Simulation summary

Q: What does DFT (PBE) give for NaCuTiN2 in P-4m2?
A: The E_form is -0.6 eV atom⁻¹.

Q: What does SCAN give for Sn3SSe2 in P-3m1 (at 4.5 GPa)?
A: The lowest zone-centre optic mode frequency (negative when imaginary) is -41.64 cm-1.

Task: estimate the r2SCAN meta-GGA result for CoPtW2 in Pmm2, No. 25.
Answer: longest Co bond length in the first coordination shell 2.812 Å

Q: What does DFT (PBE) give for Ge5N8Si in I-4, No. 82?
A: The electron band mass is 0.25 mₑ.

In the lab, O2Sb (Pna21) shows a volume of 12.81 Å³/atom (diffraction).
Q: What does PBE+D3 give for O2Sb in Fm-3m, No. 225?
A: The volume per atom is 12 A^3/atom.

Task: estimate the r2SCAN meta-GGA result for AlLa2MnO6 in P4/mmm, No. 123 (under an applied pressure of 12 GPa) (remark: doubtful).
Answer: electron spin polarization in an energy window around E_F 59.74 % and maximum local spin moment 3.199 μ_B

Q: What does DFT (PBE) give for Cr2LaO6Y in R3, No. 146 (+2% [0001] uniaxial strain)?
A: The theoretical minimum direct energy gap is 1.508 eV.

Task: estimate the DFT (PBEsol) result for Fe5Ni3 in C2 (-1.5% uniaxial strain along [010]).
Answer: cell length a 4.890 Å, cell parameter along the b axis 14.48 Å, lattice parameter c 2.453 Å, theoretical density 8.711 g/cc, average nearest-neighbour interatomic distance 2.428 Å and minimum first-shell coordination distance d_min of Fe 2.409 Å